With DFT-LDA, we obtain for Sn$_3$SSe$_5$ in R3 (+3.6% shear deformation between [1$\bar{1}$00] and [11$\bar{2}$0]) a calculated band gap of 0.42 eV. In experiments on unstrained Sn3SSe5 (alloy, P-3m1), the optical gap is 1.41 eV (300 K, piezoreflectance).